Task: estimate the RPBE result for pyrite-type NiS2 (Pa-3).
Answer: elastic stiffness coefficient c33 133 GPa, elastic stiffness coefficient c44 53.5 GPa and elastic stiffness coefficient c66 53.5 GPa

Q: What does r²SCAN, corrected for spin-orbit coupling give for D023 HfAl3 (I4/mmm)?
A: The E_form is -0.44 eV atom⁻¹.
In the lab, it shows a formation enthalpy of -148 kJ/mol (powder, 300 K, high-temperature direct drop calorimetry).